compound  space group  system  theory  remark  result  measured
In2SbF  P-6m2  -  DFT-LDA  -  calculated band gap E_g 0.00 eV  -
Zr2SrBaO6  Amm2  input geometry with Cm symmetry  rigid-ion Morse (force field)  -  energy relative to the Amm2 phase 0.00 meV atom⁻¹  -
Ge3Hf3N8  Imm2  -  PET-MAD-S 1.6 (machine-learned potential)  without LO-TO splitting  maximum zone-center phonon frequency (no LO-TO splitting) 888 cm⁻¹  -
Sn2KRbO3  R-3m  biaxial ε_∥ = -1%, (0001) plane  GGA-PBE  without LO-TO splitting  maximum zone-center phonon frequency (no LO-TO splitting) 630 cm⁻¹  -
PbLi2PAs  P4mm  -  MS2  -  density of electronic states g(E) within roughly 0.2 eV on either side of the Fermi level 0.398 states/eV per atom  -
NbTaLi2O6  R3  biaxial ε_∥ = +1.6%, (0001) plane  PBEsol0  -  calculated band gap E_g 5.67 eV  -
SnCdGe2O7  C2  -  GGA-PBEsol  -  calculated direct gap E_g,dir 1.933 eV  -
TaZrHfN3  P-3m1  -  PET-OMat-S (machine-learned potential)  without LO-TO splitting  maximum zone-center phonon frequency (no LO-TO splitting) 535 cm⁻¹  -
TiHf3O8  P-4m2  -  GGA-PBE  -  calculated band gap E_g 2.35 eV  -
TaVN2  P-6m2  -  r²SCAN  doubtful: it includes the strain energy of another functional's geometry  ΔE_f -1.31 eV/atom  -
hexagonal diamond Si  P63/mmc  -0.75% biaxial strain in the (0001) plane  modified Tersoff (force field)  -  lowest zone-centre optic mode frequency (negative when imaginary) 186.4 cm⁻¹  -
VNa4O4  I-4  -  DFT-LDA  -  density of electronic states g(E) within roughly 0.2 eV on either side of the Fermi level 0.205 states/eV per atom  -
Ga3B2N5  I-4m2  +4.5% shear strain between [001] and [110]  r²SCAN  -  mean nearest-neighbour (NN) spacing 1.735 angstrom; min. N–1NN distance 1.632 angstrom; maximum distance from N to its first-shell neighbors 1.905 angstrom  -
sodium telluride  Fm-3m  +1.6% uniaxial strain parallel to [111]  PW91  -  static dielectric constant ε_0 7.9  -
CuAl5Ir  P-6m2  biaxial ε_∥ = +1.5%, (0001) plane  PET-OMAD-S (machine-learned potential)  -  mean atomic volume 15.1 A^3/atom  -
AlBNSb  R3m  -  GGA-PBEsol  -  density of electronic states g(E) within roughly 0.2 eV on either side of the Fermi level 0.169 states/eV per atom  -
AlB2N3  Cmc21  -  GGA-PBE  -  calculated direct gap E_g,dir 4.346 eV  -
Cr2CuS2Te2  Cm  biaxial ε_∥ = -1.5%, (100) plane  GGA-PBEsol  -  total magnetic moment per atom 0.73 μ_B/atom  -
Ge2BiAsTe5  P3m1  P3m1 order with 40% unlike pairs  LAK  doubtful: it includes the strain energy of another functional's geometry  E − E(P3m1 order, 20% unlike pairs) -1.521 meV atom⁻¹  -
MoWNb  P3m1  -  GGA-PBEsol  doubtful: the average over energy may be far from the value at the Fermi level itself, and can even change the other way  density of electronic states g(E) within roughly 0.2 eV on either side of the Fermi level 0.489 states/eV per atom  -
Mn2ScO4  Imma  -  r²SCAN  -  highest spin moment of any atom 4.440 μB  -
Ni3Pd3FeMn  Amm2  -  PET-OMat-S (machine-learned potential)  without LO-TO splitting  maximum zone-center phonon frequency (no LO-TO splitting) 249 cm⁻¹  -
α-silicon nitride  P31c  biaxial ε_∥ = -2%, (0001) plane  HSE06@PBE  -  calculated direct gap E_g,dir 6.535 eV  unstrained Si3N4 (P31c): optical gap = 5.6 eV (powder, diffuse reflectance edge)
Zn3MgO4  P3m1  biaxial ε_∥ = +2%, (0001) plane  GW (G0W0 from PBEsol)  -  calculated band gap E_g 2.51 eV  Zn3MgO4 (alloy, P63mc): band gap = 3.83 eV (film, optical absorption)
hcp ruthenium  P63/mmc  biaxial ε_∥ = +0.75%, (0001) plane  rev-vdW-DF2  -  lowest zone-centre optic mode frequency (negative when imaginary) 193.0 cm⁻¹  -
iron monoboride  Pnma  uniaxial [100] strain of -4.5%, laterally clamped  MS2  -  calculated band gap E_g 0.00 eV  unstrained FeB (Pnma): band gap = 0 eV (a metal, no gap)
AlInPAs  P3m1  +4.5% uniaxial strain parallel to [11-20]  GGA-PBE  -  elastic strain energy 12.93 meV atom⁻¹; σ (uniaxial, tension positive) 3.634 GPa  -
Al3Ga3As5P  P3m1  -  GGA-PBE  -  mass density 4.157 g/cm3; mean nearest-neighbour (NN) spacing 2.458 angstrom; a-axis length 4.031 angstrom; c-axis lattice parameter 19.75 angstrom; mean distance between the phosphorus site and the 4 closest atoms 2.427 angstrom  -
CsCl-type rubidium chloride  -  biaxial ε_∥ = -0.5%, (110) plane  GGA-PBEsol  -  calculated direct gap E_g,dir 5.040 eV  unstrained RbCl (Fm-3m): band gap = 8.3 eV
SnAgPtMn  F-43m  -  PW91  -  total magnetic moment per atom 1.00 μ_B/atom  -
SnZrSe4  P-3m1  -  PBE+D3(BJ)  -  mean atomic volume 24.9 A^3/atom  -
FeTl6O4  P63mc  -  PBE+U  -  highest spin moment of any atom 4.160 μB  -